First-principles data

| formula | space group | case | method | remark | result | experimental value |
|---|---|---|---|---|---|---|
| HfZrO4 | Pc | neutral Li interstitial, 24-atom cell, from the pure elements | GGA-PBE | - | formation energy E_f 1.11 eV | - |
| SnGeSb₂Te₅ | Cm | (010)-oriented surface, 12.4 Å thick | LDA | - | IP 4.66 eV | - |
| Li₂TiO₃ | C2/c | - | GGA-PBEsol | - | largest normal-mode wavenumber at the simulation cell's Brillouin-zone center 703.4 cm⁻¹ | - |
| wurtzite SiC | - | (101̄0)-oriented surface, hydrogen-terminated film, 13.3 Å thick | GGA-PBEsol | - | IP 4.92 eV | - |
| RhCo | Pmmn | (100)-oriented surface, 5.2 Å thick | r²SCAN | doubtful | vacuum work function 4.54 eV | - |
| AgPS₃ | C2/m | - | PET-MAD-S 1.6 (machine-learned potential) | - | cell volume per atom 22.1 A^3/atom | volume 21.13 Å³/atom (diffraction) |
| InP | - | (110) film, about 8 Å thick, with N for the outermost P | PBE+D3 | - | IP 4.81 eV | - |
| CoAuSi₄ | R3̄m | (112̄0)-oriented surface, 3.9 Å thick | LDA | doubtful: it includes the strain energy of another functional's geometry | surface energy σ 1.41 J/m² | - |
| Ge₃C | Cm | As on the Ge site (site 1 of 12), sublattice concentration 1/36 | r²SCAN | - | DOS near EF (about ±0.4 eV) 0.117 states/eV per atom | - |
| TiRuO₄ | Cmmm | - | HSE | - | maximum spin magnetic moment on a single atom 1.217 Bohr magnetons | - |
| Cd₃SSe₂ | Cm | neutral Cd-site vacancy (site 4 of 6), 36-atom host supercell, chemical potentials taken from the elemental phases | optB88-vdW | doubtful: it includes the strain energy of another functional's geometry | formation energy E_f 3.16 eV | - |
| In₃GaTe₄ | Pm | nanosheet, 3-layer | r2SCAN+D3(BJ) | doubtful | IP 5.19 eV | - |